TeAsI [C2/m] was studied in HSE06+D3, where its computed bandgap energy equals 0.92 eV.

Experiment gives unstrained ZnO (zincite, P63mc) a refractive index of 2. Within DFT-PBEsol, zinc oxide (ZnO) [P3m1, trigonal] (+2.4% biaxial strain in the (0001) plane) is found to have a photon energy at which the absorption coefficient reaches 10 μm⁻¹ of 2.467 eV, an optical reflectivity at a wavelength of 589 nm of 14.23 %, an index of refraction at 589 nm of 2.120, an optical constant k at λ = 589 nm of 0.389, an index of refraction at 193 nm of 2.040 and an optical constant k at λ = 193 nm of 0.700.

Within r2SCAN+D3(BJ), Ag1 Br4 [C2/m, monoclinic] is found to have a cell volume per atom of 33.8 Å³/atom.

Cd3 Se2 Sn2 Te3 [C2/m, monoclinic] was studied in HISS, where its cell volume per atom equals 28.0 Å³/atom.

Co1 Pt1 Si1 [P6₃/mmc, hexagonal] was studied in DFT-PBEsol, where its N(E) within ~0.2 eV of E_F equals 0.584 states/eV per atom.

potassium tetrachloroaurate(III) (KAuCl₄) [P2₁/c, monoclinic] (+2.4% uniaxial strain along [010]) was studied in DFT-r2SCAN, where its distance from K to its farthest first-shell neighbor equals 3.552 angstrom.

Within DFT (LDA), Pt1 S6 Sn1 Zr1 [P3m1, trigonal] is found to have a direction-averaged hole mass m_h (harmonic mean) of 1.556 m0.

Se8 Sn3 Ta1 [P3̄m1, trigonal] was studied in OFR2, where its N(E) within ~0.4 eV of E_F equals 0.217 states/eV per atom.

In3NAs2 [P3m1] was studied in DFT-r2SCAN, where its N(E) within ~0.4 eV of E_F equals 0.106 states/eV per atom.

Within LAK, Mo1 Te8 W3 [Imm2, orthorhombic] (+2% biaxial strain in the (010) plane) is found to have a m_e* of 0.55 m0.

Ba2 Hf1 O1 S3 [Immm, orthorhombic] was studied in SevenNet-0+D3(BJ) (machine-learned potential), where its E_f equals -2.45 eV per atom.

Within HSE03, CrVO4-type PVO4 [Cmcm] (spins up-up-down-down) is found to have a net magnetic moment μ of 0.00 Bohr magnetons per atom.

In experiments on GaTe (C2/m), the band gap is 1.66 eV (298 K). Within DFT-r2SCAN, monoclinic GaTe [C2/m] is found to have a computed bandgap energy of 1.31 eV.

In the lab, unstrained NiFe (alloy, Fm-3m) shows an ordered moment of 2.6 μB (for Fe, neutron diffuse scattering). L10 NiFe [P4/mmm, tetragonal] (+1.5% uniaxial strain along [100]) was studied in DFT-PBEsol (remark: not the ground state), where its N(E) within ~0.4 eV of E_F equals 1.278 states/eV per atom, its maximum atom-resolved spin moment equals 2.380 μ_B, its E_strained − E_unstrained equals 1.944 meV atom⁻¹ and its tension-positive uniaxial stress equals 3.740 GPa.

Within DFT-PBEsol, KBe4As3 [P4/mmm] is found to have a computed minimum direct band gap of 0.806 eV.

Ir1 Re3 [Pm3̄m, cubic] (-2% biaxial strain in the (001) plane) was studied in DFT-r2SCAN, where its mass per unit volume equals 21.86 g/cm3, its avg. NN distance r_NN equals 2.685 angstrom, its minimum first-shell distance around Re equals 2.685 angstrom, its distance from Re to its farthest first-shell neighbor equals 2.742 angstrom and its lattice strain Δd/d_0 of the (001) planes equals 2.120 %.

Measurements on unstrained BaAl2O4 (P63) find a band gap of 5.8 eV (approximate). Within B3PW91, paraelectric barium aluminate (-1.2% uniaxial strain along [0001]) is found to have a computed bandgap energy of 5.92 eV.

Cd1 O2 S2 Sr2 Zn1 [P3m1, trigonal] was studied in HSEsol, where its computed bandgap energy equals 3.18 eV.

Within EAM (force field), Au4 Ni1 [I4/mmm, tetragonal] (remark: without LO-TO splitting) is found to have a maximum zone-center phonon frequency (no LO-TO splitting) of 193 1/cm.

Experiment gives CrCl3 (R-3) an optical gap of 1.76 eV (single crystal, low-temperature absorbance). rhombohedral chromium(III) chloride was studied in HSEsol, where its computed bandgap energy equals 3.78 eV.

Within HSE06+D3, C1 F3 Ge1 I3 [C2/m, monoclinic] is found to have a mass per unit volume of 3.380 g/cm3, an avg. NN distance r_NN of 1.860 angstrom, a lattice constant a of 13.75 angstrom, a length of lattice vector b of 10.26 angstrom, a c of 7.316 angstrom and a conventional unit-cell parameter β of 95.72 deg.

Cl6 Si1 Zn1 [R3̄, rhombohedral] was studied in DFT-HSE06, where its E_f equals -0.98 eV per atom.

Bi2 Ca1 Sn2 [R3̄m, rhombohedral] (-2% biaxial strain in the (10-10) plane) was studied in DFT (LDA), where its cell volume per atom equals 29.7 Å³/atom.

Within DFT-r2SCAN, Hg3 S5 Se1 Zn3 [P1, triclinic] is found to have a mass per unit volume of 6.213 g/cm3, an avg. NN distance r_NN of 2.399 angstrom, a lattice constant a of 6.959 angstrom, a length of lattice vector b of 6.982 angstrom, a c of 7.680 angstrom and an average distance from the Hg site to its 4 nearest neighbors of 2.580 angstrom.